Calculated properties

Calculations on 1T-HfTe₂ with r2SCAN+rVV10 yield a cohesive energy per atom of 4.88 eV/atom.
With HSE06, we obtain for Cs₂HgCl₄ (space group Pnma, orthorhombic) an a of 9.957 Å, a lattice constant b of 7.745 Å and a c lattice constant of 14.046 Å. Experimentally, it has a = 9.789, b = 7.541, c = 13.418 Å (diffraction, on the paper's own axes).